First-principles data

Rh4GeSbAs2 [Pm], (001) surface | r2SCAN | adsorption energy of whole H2 in r2SCAN: -0.11 eV
Nb$_{12}$O$_{44}$Sn$_{7}$ [P-1, No. 2] | PBE0 | energy of formation: -2.38 eV/atom
GeLaRh [P4/nmm, No. 129], (001) facet | r2SCAN | surface energy: 0.42 J/m2
BCo$_{3}$ [I4/mcm, No. 140], (213) facet | r2SCAN | work function: 4.81 eV
S$_{4}$SiTh [I-42d, No. 122], (310) facet | PBEsol | surface energy: 0.43 J/m2
Cu3Ga3Si5P8S4 [P1] | a search for surface states (r2SCAN) (remark: may differ on a face or cut of like energy; a learned potential puts a cut that couldn't be used 0.08 J/m² lower) | calculated reach of empty surface states into the gap: 0.96 eV | calculated reach of filled surface states into the gap: 0.42 eV | calculated part of the gap that surface states fill: 1.38 eV
CsDySSe [P6$_{3}$mc, No. 186] | r2SCAN+rVV10 (remark: 4f moments left out) | net moment: 0.00 μB/atom
Mo26Sb [Im-3m] | LDA | net moment: 0.00 μB/atom
CsAlWSi2N5 [P3m1] | r2SCAN+rVV10 | energy of formation: -1.09 eV/atom
C$_{2}$NTaTcW [P3m1, No. 156] | r2SCAN | density: 13.34 g/cm³ | energy above competing phases: 145 meV/atom | cohesive energy: 7.42 eV/atom | states at Fermi level: 0.21 per eV per atom
CrO$_{8}$SiTe [P-1, No. 2], (001) facet | HSE06, as a correction to r2SCAN+rVV10 | ionisation energy by HSE06: 9.97 eV | electron affinity by HSE06 at the most stable face: 6.05 eV
Sr3ONF [P21/m] | HSE06 | net moment: 0.00 μB/atom
BiNbO$_{4}$ [P2/c, No. 13] | r2SCAN | volume: 13.2 Å³/atom; vs experimental value: BiNbO4 (P-1): volume 13.55 Å³/atom (diffraction)
Mg4CdV3F16 [Imm2] | r2SCAN+U | shear modulus: 36 GPa | Young's modulus: 96 GPa
CaCu2O4 [I41/a], (001) surface, slab: large | the study of adsorption in HSE06+D4 (starting from r2SCAN's structures) | adsorption energy of OH by HSE06+D4: 0.95 eV
Ni$_{3}$Th [Cmcm, No. 63] | r2SCAN+rVV10 | net moment: 0.00 μB/atom
Zr8Pb2C7 [R-3m] | PBEsol | net moment: 0.00 μB/atom
Be$_{3}$MgO$_{4}$ [I-42m, No. 121] | r2SCAN | shear modulus: 107 GPa | Young's modulus: 270 GPa
B$_{16}$CaY$_{7}$ [P6/mmm, No. 191] | r2SCAN | net moment: 0.00 μB/atom
LuTiSi [I4/mmm], (001) surface | PBEsol | surface energy: 1.09 J/m2
MgBeAlF7 [P21/c] | HSE06 | calculated band gap: 9.39 eV
AuTaN2 [P42/mcm] | r2SCAN | energy of formation: -0.27 eV/atom
HfNbSi2N5 [R3m] | r2SCAN | volume: 11.0 Å³/atom
Ho2PdSn6 [Cmmm] | r2SCAN (remark: another defect is cheaper) | energy of the cheapest swap of two unlike atoms: 2.01 eV
As$_{3}$Ca$_{3}$Mg$_{2}$ [P6$_{3}$/mcm, No. 193] | r2SCAN+rVV10 | shear modulus: 28 GPa | Young's modulus: 72 GPa
AlAs$_{2}$InS$_{2}$Zn$_{2}$ [P2$_{1}$, No. 4] | r2SCAN | shear modulus: 35 GPa | Young's modulus: 89 GPa
Li7Ti16N24 [Cmmm] | r2SCAN | volume: 9.5 Å³/atom
AuO$_{2}$Y [P6$_{3}$/mmc, No. 194] | HSE06 | least vertical distance from the electrons' band to the next, near its edge, in HSE06, up to 5 eV: 0.34 eV
AlBaLaO$_{5}$Sr [Ima2, No. 46] | r2SCAN+U ΔSCF, scaled to measurement | estimated energy of Ce³⁺'s lowest 4f-5d absorption: 2.88 eV
Ga$_{6}$Re$_{5}$Si$_{6}$W [Pmm2, No. 25], (001) facet | RPBE (remark: on the second side of (001), nearest to Ga) | barrier to splitting gaseous CO in RPBE: 0.82 eV | barrier to splitting adsorbed CO in RPBE: 1.09 eV | transition-state energy for splitting CO in RPBE: 0.82 eV | energy of CO's fragments side by side in RPBE: 0.20 eV
CaO$_{7}$Sn$_{2}$Sr$_{2}$ [Cmc2$_{1}$, No. 36] | G0W0 with spin-orbit coupling | calculated band gap: 5.01 eV
CsNbO$_{3}$ [Pbcm, No. 57] | r2SCAN | net moment: 0.00 μB/atom